formula  symmetry  system  method  remark  result  experimental value
P8 Th1 Y3  #6  -  PET-OMat-S (machine-learned potential)  -  maximum zone-centre vibrational frequency of the computational cell 304.6 cm-1  -
Mg6 S4 Se1 Te1  #143  Ag-for-Mg substitution (next to 4 S), doped with 16.7% silver  GGA-PBEsol  -  lattice constant a 7.138 angstrom; cell length c 6.712 angstrom; avg. dopant–NN distance (4 neighbors) 2.506 angstrom; volumetric strain based on volume per atom 0.201 %  -
WN  P63/mmc  Nb substituting for W (site 2 of 2), 1 in 16  PW91  doubtful: the average over energy may be far from the value at the Fermi level itself, and can even change the other way  electronic DOS in a window of about ±0.4 eV centered on the Fermi energy 0.342 states/eV per atom  -
α′-Ag3In  Pm-3m  (111) surface, 9.6 Å film  GGA-PBE  doubtful: it includes the strain energy of another functional's geometry  surface formation energy 0.52 J m-2  -
Mn1 Pd2 Zn1  #47  (110) surface plane, 6.7 Å thick film  RPBE  -  net magnetic moment μ 1.13 Bohr magnetons per atom  -
C1 N1 Ti2  #59  -  r²SCAN  -  electronic DOS in a window of about ±0.2 eV centered on the Fermi energy 0.268 states/eV per atom  -
A15 Mo3Si  -  As-for-Si substitution, 1/8 substitution  GGA-PBE  -  electronic DOS in a window of about ±0.4 eV centered on the Fermi energy 0.511 states/eV per atom  -
Cd2 P1 Sb1 Sr1  #156  (11-20) surface plane, 4.5 Å thick film  vdW-DF-cx  -  electron affinity χ 3.16 eV  -
As1 Ga4 P2 Sb1  #160  (11-20) surface plane, 4.1 Å thick film  r²SCAN  -  IP 5.52 eV  -
Li  #225  -  GGA-PBEsol  -  electronic DOS in a window of about ±0.2 eV centered on the Fermi energy 0.497 states/eV per atom; Fermi velocity averaged over the Fermi surface 7.915 10⁵ m/s  -
Fe1 I4 Ni1  #11  -  LDA  -  net magnetic moment μ 1.00 Bohr magnetons per atom  -
wurtzite GaSb  #186  (10-10) surface plane, 3.7 Å thick film  HSE06@PBE  -  electron affinity χ 3.44 eV  GaSb (F-43m): electron affinity = 4.06 eV (approximate value)
HfTiO4  C2/m  (100) surface, 15.1 Å film  GGA-PBEsol  -  IP 5.99 eV  -
C2 Ta1 Zr1  #123  (110) surface plane, 9.2 Å thick film  LDA  doubtful: it includes the strain energy of another functional's geometry  surface formation energy 1.79 J m-2  -
Ir2 Mo1 Si2 Zr1  #31  -  LDA  doubtful: it includes the strain energy of another functional's geometry  heat of formation -0.86 eV per atom  -
Mo2 S8 Ta1 W1  #8  two-dimensional (2D) nanosheet, 1-layer  rev-vdW-DF2  -  work function 5.94 eV  -
Sb2 Se2 Te1  #160  two-dimensional (2D) nanosheet, 2 monolayers  LDA  doubtful  electron affinity χ 5.10 eV  -
corundum (Al2O3)  -  (0001) surface plane, 6.5 Å thick film  r²SCAN+D4  -  calculated energy band gap 5.96 eV  bulk Al2O3 (α (sapphire), R-3c): band gap = 8.8 eV
Br1 Cl2 Rb3  #187  S-for-Br substitution, 1/4 substitution  LDA  -  M_tot per cell 1 μB; maximum spin magnetic moment on a single atom 0.909 μB  -
Al4SnO8  C2/m  N substituting for O (next to 4 Al), 1 in 24  PBE+D3(BJ)  -  M_tot per cell 1 μB; maximum spin magnetic moment on a single atom 0.426 μB  -
As1 B3 Bi1 Sb1  #156  (11-20) surface plane, 7.3 Å thick film  GGA-PBE  -  IP 4.59 eV  -
Bi5 Sb1 Te9  #8  two-dimensional (2D) nanosheet, 2 monolayers  r²SCAN+D4  -  calculated energy band gap 0.84 eV  -
O1 S2 Ti2  #187  (11-20) surface plane, 8.4 Å thick film  GGA-PBEsol  -  surface formation energy 0.99 J m-2  -
In4 Li5  -  (0001)-cut slab, ~9 Å thick ({111} of the parent cubic lattice)  GGA-PBEsol  -  lattice constant a 4.716 angstrom; average nearest-neighbour interatomic distance 2.858 angstrom; thickness excluding van der Waals radii 7.696 angstrom  -
Bi2 Se1 Te2  #166  two-dimensional (2D) nanosheet, 2 monolayers  rev-vdW-DF2  -  calculated minimum direct band gap 0.542 eV  bulk Bi2 Se1 Te2 (kawazulite, rhombohedral tetradymite-type, R-3m): band gap = 0.3 eV (single crystal, 295 K, infrared reflectance with Kramers-Kronig analysis)
O2 S1 Zn3  #36  (110) surface plane, 15.5 Å thick film  PW91  doubtful: it includes the strain energy of another functional's geometry  surface formation energy 0.67 J m-2  -
Al1 B1 Ga1 N4 Sc1  #39  -  GGA-PBE  doubtful  hole eff. mass (directional harmonic avg.) 0.924 m₀  -
Ge1 O6 Si2  #5  -  WC  -  calculated largest spacing between adjacent energy levels near the Fermi level 4.854 eV; calculated highest occupied to lowest unoccupied eigenvalue gap 4.854 eV  -
Al2 Cu1  -  (110)-cut slab, thickness ~12 Å, Pt replacing the outermost Al atoms  GGA-PBEsol  -  work function 4.89 eV  -
S2 Sc1 Si2 V1  #99  -  GGA-PBE  -  electronic DOS in a window of about ±0.4 eV centered on the Fermi energy 0.437 states/eV per atom  -
Hf1 Ti3  #194  (0001) surface plane, 9.3 Å thick film  r²SCAN  -  average nearest-neighbour interatomic distance 2.788 angstrom; distance between the top and bottom atomic planes of the slab 6.947 angstrom; minimum interatomic distance 2.767 angstrom  -
HfWN2O2  Pc  (010) surface, 15.1 Å film  GGA-PBEsol  -  average nearest-neighbour interatomic distance 1.921 angstrom; distance between the top and bottom atomic planes of the slab 14.86 angstrom; minimum interatomic distance 1.766 angstrom  -